With DFT-HSE06, we obtain for ordered Mg0.25Cd0.75Te (No. 38) a computed bandgap energy of 1.90 eV.

With r²SCAN+rVV10, we obtain for HgAs2 (P-3m1) a density of 7.22 g/cc, an E_compound − E_competing phases of 38 meV atom⁻¹ and a cohesive energy E_c of 2.25 eV per atom.

Calculations on a neutral S vacancy in Ba5In4Te4S7 (Imm2) with DFT-r2SCAN yield a vacancy-induced change in total magnetic moment of 0.00 Bohr magnetons.

Calculations on Sr3AlO4F (No. 140) (site: Sr2) with PBEsol ΔSCF, scaled to measurement yield an estimated lowest 4f→5d absorption energy of Ce³⁺ of 3.30 eV.

With BEEF-vdW, on RPBE's structures, we obtain for the (110) surface of Ag5Cd8 (I-43m) (remark: relaxed again to a volume 9% larger than its try's) an E_ads(O) from BEEF-vdW of 0.77 eV, a BEEF-vdW adsorption energy of OOH of 3.21 eV and a BEEF-vdW adsorption energy difference E_ads(O) − E_ads(OOH) of -2.43 eV.

Calculations on the (11-22) surface of K3Bi2I6Br3 (P-3m1) with r²SCAN+rVV10 (remark: perhaps lowered by a distortion) yield a surface energy γ of 0.16 J m-2.

With r²SCAN+U, we obtain for the (0 1 0) surface of Y16Mo15O48Te (No. 2) a surface energy γ of 1.44 J m-2.

Calculations on CaCdSi2P4 (No. 5) with r²SCAN+rVV10 yield a computed bandgap energy of 0.73 eV.

With r²SCAN+U, we obtain for the (1 1 0) surface of thortveitite-type Mn2P2O7 (No. 12) an E_ads (H2O, metal/metalloid ion site) of -0.91 eV, an E_ads (CO, metal/metalloid ion site) of -0.39 eV and a cation-site adsorption energy of CO relative to that of H2O of 0.52 eV.

Calculations on β-NaGaO2 (atoms: as cut) with G0W0@r²SCAN yield a computed QP gap at the G0W0 level of 5.83 eV.

With DFT-r2SCAN, we obtain for Ti2ReB2 (No. 127) a density of 9.06 g/cc, an E_compound − E_competing phases of -45 meV atom⁻¹, a cohesive energy E_c of 6.76 eV per atom and a density of states at the Fermi energy of 0.21 per eV per atom.

Calculations on the Be(i) defect in Y3InN (No. 221) with DFT-r2SCAN yield an interstitial beryllium binding energy of -2.53 eV, a ΔV on adding one Be atom of 12.1 Å^3 and a change in total cell magnetisation on addition of one beryllium atom of 1.23 Bohr magnetons.